r²SCAN+D4 gives As₃PS₆ in P1, no. 1 a ρ of 3.07 g/cm3 and an energy above the convex hull of competing phases of 40 meV per atom. r2SCAN meta-GGA predicts that In2S3 in R3m has an electron density-of-states effective mass of 0.18 m0, a minimum directional electron effective mass of 0.19 m0, a heaviest principal electron mass of 0.19 m0, an interband spacing to the next-higher band at the electron band edge of 2.05 eV, a m*_DOS of holes (r2SCAN) of 8.11 m0 and a mh* along the lightest direction of 1.71 m0. PET-MAD, anharmonic (SCPH), on a structure that the potential relaxed and DFT didn't gives chalcopyrite BeSnAs₂ (temperature: 300) a lowest static mode wavenumber in the superlattice at 300 K from SCPH using a machine-learned force field of 44 1/cm, a static-limit frequency of the lowest-lying mode that doubles the unit cell, from SCPH at 300 K with a machine-learned force field of 60 1/cm, a static frequency of the lowest Γ-point optical phonon, if polar, at 300 K from SCPH with a machine-learned potential of 87 1/cm, an anharmonicity measure σ^A at 300 K (SCPH, MLIP) of 0.19, a F_vib(300 K, SCPH, MLIP) of -0.9 meV per atom and a minimum T with no imaginary phonon modes (SCPH + MLIP) of 0.0 K. r²SCAN+rVV10 gives CsTl₂TaSe₄ in I4̄2m, no. 121 a total magnetic moment per atom of 0.00 Bohr magnetons per atom. a calculation of effective masses (r²SCAN on HSE06+D3's structure, without spin-orbit coupling) predicts that GaSiSe₃ in R3̄, no. 148 has a mh* along the lightest direction of 0.60 m0, a highest hole effective mass in any crystal direction of 0.80 m0, a splitting between the top two valence bands at the VBM of 0.77 eV, a minimum CB to CB+1 separation ΔE_min around the CBM of 0.30 eV, a smallest energy separation to the next band among states near the valence band maximum of 0.55 eV and an abs(Ec↑ − Ec↓) of 0.00 eV. r2SCAN meta-GGA gives Y₃Ir₃SiP₂ in P6̄2m, no. 189 a ρ of 10.09 g/cm3, an energy above the convex hull of competing phases of 87 meV per atom, a cohesive energy (E_coh) of 6.30 eV per atom and a D(EF) of 0.32 per eV per atom. DFT (PBEsol) predicts that ZnMoO4·H2O in P-1 has a total magnetic moment per atom of 0.00 Bohr magnetons per atom. Measurements on SrSiN2 (P21/c) find a volume of 13.71 Å³/atom (150 K, diffraction). r2SCAN meta-GGA predicts that SrSiN2 in P21/c has a cell volume per atom of 13.8 Å³/atom. HSE06 hybrid DFT gives PbTaF₇ in P2₁/m, no. 11 a static dielectric constant of 27.9. r2SCAN meta-GGA predicts that ordered Sn₀.₅Si₀.₅F₃ in P1, no. 1 (remark: without LO-TO splitting) has a highest phonon wavenumber at q = 0 (without LO–TO splitting) of 737 1/cm. r2SCAN meta-GGA predicts that SrTl3 in Pm-3m has a total magnetic moment per atom of 0.00 Bohr magnetons per atom. r²SCAN+rVV10 gives Sn3Te2I2 in R-3m a highest hole effective mass in any crystal direction of 0.70 m0, a splitting between the top two valence bands at the VBM of 1.09 eV, a minimum CB to CB+1 separation ΔE_min around the CBM of 0.22 eV, a smallest energy separation to the next band among states near the valence band maximum of 0.75 eV and an average in-plane me* of 0.22 m0.